* Zn2Ge (Fm-3m): PBEsol (remark: without LO-TO splitting) ω_max(Γ) 167 cm-1
* Al3Ni2Rh (P-3m1, no. 164): SevenNet-l3i5 (machine-learned potential) (remark: without LO-TO splitting) ω_max(Γ) 316 cm-1
* AgI (Fm-3m): PET-OMat-S (machine-learned potential) (remark: without LO-TO splitting) ω_max(Γ) 52 cm-1 [lab value: AgI (P63mc): highest zone-centre phonon 112 cm⁻¹ (nanostructure, Raman scattering)]
* ClILi2 (P4mm, no. 99): PBE+D3(BJ) (remark: without LO-TO splitting) ω_max(Γ) 355 cm-1
* Cl6NbRb2 (Fm-3m, no. 225): PBEsol (remark: without LO-TO splitting) ω_max(Γ) 333 cm-1
* Al4As4BiGa (R3m, no. 160): PBEsol (remark: without LO-TO splitting) ω_max(Γ) 359 cm-1
* HfPtSi (F-43m): PET-OMAD-S+D3(BJ) (machine-learned potential) (remark: without LO-TO splitting) ω_max(Γ) 280 cm-1
* S2TeZn3 (P3m1, no. 156): PET-OMAD-S (machine-learned potential) (remark: without LO-TO splitting) ω_max(Γ) 330 cm-1
* CoFe (Pm-3m, no. 221), at 6 GPa: EAM (force field) (remark: without LO-TO splitting) ω_max(Γ) 306 cm-1
* matlockite-type ClLaO: r2SCAN (remark: without LO-TO splitting) ω_max(Γ) 464 cm-1
* C5Si3 (P-43m, no. 215), -0.75% biaxial strain parallel to (001): WC (remark: without LO-TO splitting) ω_max(Γ) 905 cm-1
* anatase TiO2 (I41/amd), +1% uniaxial strain along [001]: rigid-ion Morse (force field) (remark: without LO-TO splitting) ω_max(Γ) 777 cm-1 [lab value: unstrained TiO2 (anatase, I41/amd): highest zone-centre phonon 639 cm⁻¹ (powder, Raman)]
* half-Heusler GeHfPt (F-43m, no. 216): PBE (remark: without LO-TO splitting) ω_max(Γ) 191 cm-1
* N2TiW (P-6m2, no. 187), at 4 GPa: PET-OMAD-S (machine-learned potential) (remark: without LO-TO splitting) ω_max(Γ) 666 cm-1
* O4SiSn (F-43m, no. 216): SevenNet-l3i5 (machine-learned potential) (remark: without LO-TO splitting) ω_max(Γ) 1042 cm-1
* AlCMo4P2 (P-3m1, no. 164): PBE (remark: without LO-TO splitting) ω_max(Γ) 565 cm-1
* Ca2O6PbSn (I4/m, no. 87): PET-OMat-S (machine-learned potential) (remark: without LO-TO splitting) ω_max(Γ) 680 cm-1
* alpha-Tl, -1% biaxial strain parallel to (0001): r2SCAN (remark: doubtful: the k-mesh, or the interpolation on it, may be too coarse; without LO-TO splitting) ω_max(Γ) 85 cm-1
* As2Mg3 (Pn-3m, no. 224), +1.6% biaxial strain parallel to (001): r2SCAN (remark: without LO-TO splitting) ω_max(Γ) 367 cm-1
* Mg3O4Zn (Cmmm, no. 65): PBE (remark: without LO-TO splitting) ω_max(Γ) 546 cm-1
* Al2LaO6Y (P4/mmm, no. 123), uniaxial strain ∥ [001]: -1.6%: PBEsol (remark: without LO-TO splitting) ω_max(Γ) 804 cm-1
* GeMo2Si3 (Amm2, no. 38): BLYP (remark: without LO-TO splitting) ω_max(Γ) 366 cm-1
* Cd3SeTe2 (P3m1, no. 156): PET-MAD-S 1.6 (machine-learned potential) (remark: without LO-TO splitting) ω_max(Γ) 175 cm-1
* AsGaInP (R3m, no. 160), -1% biaxial strain parallel to (0001): GFN1-xTB (tight binding) (remark: without LO-TO splitting) ω_max(Γ) 322 cm-1